Calculated properties

GGA-PBEsol predicts that a neutral missing O atom (next to 1 Li) in Mo₃YLiO₈ [P3m1] (calculated in a cell of 26 atoms) has a D(E) averaged from about 0.4 eV below to about 0.4 eV above E_F of 0.076 states/eV per atom.

rVV10 predicts that neutral antisite Sn on the Te sublattice (site 4 of 5) in SnZr₄Se₅Te₅ [P3m1] (calculated in a cell of 45 atoms) has a D(E) averaged from about 0.4 eV below to about 0.4 eV above E_F of 0.436 states/eV per atom.

TM predicts that Nb₅SiAs₂ [I4/mcm] has a D(E) averaged from about 0.4 eV below to about 0.4 eV above E_F of 0.546 states/eV per atom.

HSEsol gives a neutral Y-on-Mg antisite in MgY2N [P63/mmc] (32-atom cell) a D(E) averaged from about 0.4 eV below to about 0.4 eV above E_F of 0.726 states/eV per atom.

HSEsol predicts that PdY₂Ge₂ [P4/mbm] has a D(E) averaged from about 0.4 eV below to about 0.4 eV above E_F of 0.473 states/eV per atom.

DFT-LDA gives TiNb₂Ta₂C₅ [R3m] a D(E) averaged from about 0.4 eV below to about 0.4 eV above E_F of 0.335 states/eV per atom.

DFT-LDA gives BiIn₂Sb₃ [P6̄m2] a D(E) averaged from about 0.4 eV below to about 0.4 eV above E_F of 0.532 states/eV per atom.

r2SCAN+SOC predicts that neutral antisite vanadium on the Zn sublattice in Zn₂Pd₉V [P4/mmm] (calculated in a cell of 48 atoms) has a D(E) averaged from about 0.4 eV below to about 0.4 eV above E_F of 0.788 states/eV per atom.

r2SCAN+D3(BJ)-ATM gives Hf2ZrIrAu2Al3 [Amm2] a D(E) averaged from about 0.4 eV below to about 0.4 eV above E_F of 0.480 states/eV per atom.

TPSS predicts that GaAlNi₂Mn₂Nb₂ [P4̄m2] has a D(E) averaged from about 0.4 eV below to about 0.4 eV above E_F of 0.817 states/eV per atom.

HSE06 hybrid DFT predicts that La8Bi3Te4Se [R-3m] has a D(E) averaged from about 0.4 eV below to about 0.4 eV above E_F of 0.435 states/eV per atom.

r2SCAN+rVV10 predicts that Y4IrSi7 [P-6m2] (middle pair) (remark: doubtful) has a D(E) averaged from about 0.4 eV below to about 0.4 eV above E_F of 0.335 states/eV per atom.

GGA-PBEsol gives Cu₇Ag [Cmmm] a D(E) averaged from about 0.4 eV below to about 0.4 eV above E_F of 0.294 states/eV per atom.

r2SCAN meta-GGA predicts that a neutral missing Zn atom (site 1 of 4) in Zn₈RhMg₃ [Cm] (calculated in a cell of 36 atoms) has a D(E) averaged from about 0.4 eV below to about 0.4 eV above E_F of 0.255 states/eV per atom.

GGA-PBEsol gives a neutral missing Ag atom in Cu₂Ag [Fd3̄m] (calculated in a cell of 24 atoms) a D(E) averaged from about 0.4 eV below to about 0.4 eV above E_F of 0.313 states/eV per atom.

r2SCAN meta-GGA gives a neutral Ta vacancy (next to 12 Co and 4 Ta) in TiTa3Co8 [P-4m2] (24-atom cell) a D(E) averaged from about 0.4 eV below to about 0.4 eV above E_F of 1.087 states/eV per atom, a spin polarization near the Fermi level of -16.90 %, a total spin magnetic moment of the cell of 19.38 Bohr magnetons and a largest local magnetic moment (spin contribution) of 1.508 Bohr magnetons.

GGA-PBEsol gives neutral C at an interstitial site in IrFeB [Fdd2] (calculated in a cell of 24 atoms) a D(E) averaged from about 0.4 eV below to about 0.4 eV above E_F of 0.609 states/eV per atom, a spin polarization near the Fermi level of -29.59 %, a total spin magnetic moment of the cell of 16.35 Bohr magnetons and a largest local magnetic moment (spin contribution) of 2.344 Bohr magnetons.

GGA-PBEsol predicts that a S substitutional on C in AlNb₂C MAX phase (site fraction 1/8) has a D(E) averaged from about 0.4 eV below to about 0.4 eV above E_F of 0.401 states/eV per atom.

vdW-DF2 gives Pt₄Sc₅Mg [P4/mmm] a D(E) averaged from about 0.4 eV below to about 0.4 eV above E_F of 0.812 states/eV per atom.

GGA-PBEsol gives TiHfC₂ [R3m] a D(E) averaged from about 0.4 eV below to about 0.4 eV above E_F of 0.162 states/eV per atom.

r2SCAN meta-GGA predicts that CaLaGeSn [C2] has a D(E) averaged from about 0.4 eV below to about 0.4 eV above E_F of 0.566 states/eV per atom.

r2SCAN meta-GGA gives an O substitutional on N (site 3 of 3) in HfTi₂CN₂ [P3̄m1] (site fraction 1/16) a D(E) averaged from about 0.4 eV below to about 0.4 eV above E_F of 0.336 states/eV per atom.

r2SCAN meta-GGA gives a Sn substitutional on Ga in D03 GaFe₃ [Fm3̄m] (Sn doping level: 25%) a D(E) averaged from about 0.4 eV below to about 0.4 eV above E_F of 0.747 states/eV per atom, a spin polarization near the Fermi level of -59.10 %, a total spin magnetic moment of the cell of 30.54 Bohr magnetons and a largest local magnetic moment (spin contribution) of 2.721 Bohr magnetons.

In experiments on Ca3Co2O6 (R-3c), the ordered moment is 5.25 μB (trigonal, single crystal, for Co, magnetometry). GGA-PBEsol gives Ca3Co2O6 [R-3c] a D(E) averaged from about 0.4 eV below to about 0.4 eV above E_F of 0.465 states/eV per atom, a spin polarization near the Fermi level of -65.27 % and a largest local magnetic moment (spin contribution) of 2.708 Bohr magnetons.